DFT results

| formula | space group | case | functional | bulk elastic modulus [GPa] | measured |
|---|---|---|---|---|---|
| NaCl-type lanthanum monosulphide | - | - | PET-OMAD-S (machine-learned potential) | 102 | bulk modulus = 89 GPa (powder, synchrotron X-ray diffraction in a diamond anvil cell) |
| wurtzite GaN | P63mc | - | PBEsol | 189 | bulk modulus = 188 GPa (hexagonal) |
| TaTi3C4 | Pm-3m | - | PET-OMAD-S (machine-learned potential) | 259 | - |
| argutite (germanium oxide) | - | ε_biax = -1.2% in the (001) plane | PBEsol | 253 | unstrained GeO2 (rutile, P42/mnm): bulk modulus = 258 GPa (K' assumed 7) |
| ZrHfCN | P4/mmm | - | r2SCAN | 257 | - |
| TiSi2C3 | I-4m2 | - | PBEsol | 200 | - |
| W2GeSi | P-6m2 | - | r2SCAN | 221 | - |
| AuAg2Pd intermetallic | P-6m2 | - | PET-OMat-S (machine-learned potential) | 116 | - |
| rutile-type magnesium dihydride | - | -1% uniaxial deformation along [110] | PBEsol | 53 | unstrained MgH2 (TiO2 type, P42/mnm): bulk modulus = 45 GPa |
| rubidium scandium sulfide RbScS2 | R-3m | - | PBEsol | 52 | - |
| LuAu2 intermetallic | I4/mmm | - | PBEsol | 127 | - |
| potassium auride oxide (K3AuO) | Pm-3m | - | PBEsol | 21 | - |
| niobium iron antimonide half-Heusler | - | - | PET-OMAD-S (machine-learned potential) | 153 | - |
| antifluorite rubidium sulphide | Fm-3m | +1.5% uniaxial deformation along [001] | PBEsol | 18 | - |
| palladium zinc fluoride PdZnF6 | R-3 | - | PET-OMAD-S (machine-learned potential) | 36 | - |
| cubic zinc telluride | - | +2% uniaxial deformation along [111] | PBEsol | 49 | unstrained ZnTe (zincblende, F-43m): bulk modulus = 51 GPa |
| hafnium niobium carbide HfNbC2 | P4/mmm | - | PBEsol | 285 | - |
| cubic zinc(II) selenide | - | - | LDA | 72 | bulk modulus = 60 GPa (cubic ZnS type, mean cation polyhedral modulus, equals crystal's by symmetry) |
| hexagonal diamond Si | P63/mmc | +3% biaxial strain in the (0001) plane | PBEsol | 75 | unstrained Si (diamond, Fd-3m): bulk modulus = 97.9 GPa (isothermal) |
| zinc-blende GaAs | F-43m | +4.5% biaxial strain in the (001) plane | PBEsol | 56 | unstrained GaAs (F-43m): bulk modulus = 76.9 GPa (extrapolated to 0 K) |
| NaLi3 intermetallic | Fm-3m | - | PBEsol | 12 | - |
| cubic aluminium arsenide | - | +0.75% uniaxial deformation along [111] | PBEsol | 71 | unstrained AlAs (F-43m): bulk modulus = 74 GPa (X-ray diffraction in a diamond anvil cell) |
| scandium gold carbide ScAuC | P6_3mc | - | PBEsol | 133 | - |
| Al3P2N | Cmc2_1 | - | PBEsol | 114 | - |